Computed values

When TiW2NbC4 (space group Pmm2) is calculated with MACE-MPA-0 (machine-learned potential), the K0 is 359 GPa.
We ran PBE on ordered AlAs0.75P0.25 (space group P-43m) and found that its K0 is 71 GPa.
When ordered Hf0.75Ti0.25N (space group Cmmm) is calculated with PBEsol, the K0 is 280 GPa.
We ran SevenNet-l3i5 (machine-learned potential) on MnAl3N (space group P4/mmm) (remark: doubtful: it relaxed to a cell whose proportions differ from the given one's by over 8%) and found that its K0 is 75 GPa.
We ran PBEsol on ZrSn3S8 (space group R-3m) and found that its K0 is 40 GPa.
When L12 Fe3Pt (space group Pm-3m) is calculated with EAM (force field), the K0 is 159 GPa.
When ordered Sc0.25Ga0.5Al0.25N (space group Cmmm) is calculated with PET-OMAD-S (machine-learned potential), the K0 is 218 GPa.
When CoCu (space group R-3m) is calculated with EAM (force field), the K0 is 140 GPa.
When ordered HgSe0.75Te0.25 (space group P3m1) (on the lattice of Cd4Se3Te) is calculated with SevenNet-l3i5 (machine-learned potential), the K0 is 44 GPa.
When fcc Ni is calculated with PET-OMat-S (machine-learned potential), the K0 is 207 GPa. When Ni (Fm-3m) is measured, the bulk modulus is 176 GPa (fcc, polycrystal).
When Fe5Co3Pd2 (space group P4/mmm) is calculated with PET-OMat-S (machine-learned potential), the K0 is 168 GPa.
We ran SevenNet-0 (machine-learned potential) on In3Al2BAs6 (space group Cm) and found that its K0 is 57 GPa.
When ordered AlSb0.25As0.75 (space group P-43m) is calculated with r2SCAN, the K0 is 70 GPa.
When ordered Al0.5Ga0.5P (space group P-4m2) is calculated with GFN1-xTB (tight binding), the K0 is 70 GPa.
We ran SevenNet-l3i5 (machine-learned potential) on Mn2Ni4MgSi (space group R-3m) and found that its K0 is 124 GPa.
When InSb3Se2Te4 (space group Cm) is calculated with PET-MAD-S 1.6 (machine-learned potential), the K0 is 24 GPa.
When CrFeNi2 (space group P4mm) is calculated with MEAM (force field), the K0 is 177 GPa.
We ran PET-OMat-S (machine-learned potential) on Sc3AlN (space group Pm-3m) (on the lattice of Sc3InN) and found that its K0 is 93 GPa.
We ran rev-vdW-DF2 on diamond-cubic Ge (space group Fd-3m) and found that its K0 is 57 GPa. In experiments on Ge (Fd-3m), the bulk modulus is 77.2 GPa (diamond, 298 K).
We ran PET-OMAD-S (machine-learned potential) on ReCu (space group P4/mmm) and found that its K0 is 257 GPa.
When AgVS2 (space group C2/m) is calculated with MACE-MPA-0 (machine-learned potential), the K0 is 57 GPa.
When LaScAl2N4 (space group R-3m) is calculated with PET-OMat-S (machine-learned potential), the K0 is 173 GPa.
We ran PET-MAD-S 1.6+D3(BJ) (machine-learned potential) on ordered Sc0.5Al1.5BN3 (space group P1) and found that its K0 is 238 GPa.
We ran MACE-MPA-0 (machine-learned potential) on ordered Hf0.4Zr0.6O2 (space group I4/mmm) and found that its K0 is 237 GPa.
We ran PBE on InBNP (space group P3m1) and found that its K0 is 125 GPa.
When ordered Si1.5Ge0.5C (space group Pmm2) is calculated with PET-OMat-S (machine-learned potential), the K0 is 136 GPa.
When LaAl2C (space group P6222) is calculated with MACE-MPA-0 (machine-learned potential), the K0 is 89 GPa.
We ran MACE-MPA-0 (machine-learned potential) on In2GaAs3 (space group P3m1) and found that its K0 is 53 GPa.
We ran rigid-ion Morse (force field) on Mg2TiGeO6 (space group R3) and found that its K0 is 175 GPa.
When simple cubic Se (space group Pm-3m) (at 4.5 GPa) is calculated with PBEsol, the K0 is 102 GPa. In experiments on Se (P3221), the bulk modulus is 14.9 GPa (single crystal, high-pressure single-crystal X-ray diffraction).
When 3R-InSe is calculated with PBE+D3, the K0 is 27 GPa. Measurements on it find a bulk modulus of 24 GPa (γ, single crystal, single-crystal XRD).
We ran SevenNet-l3i5 (machine-learned potential) on Hf2CrN3 (space group P-3m1) and found that its K0 is 308 GPa.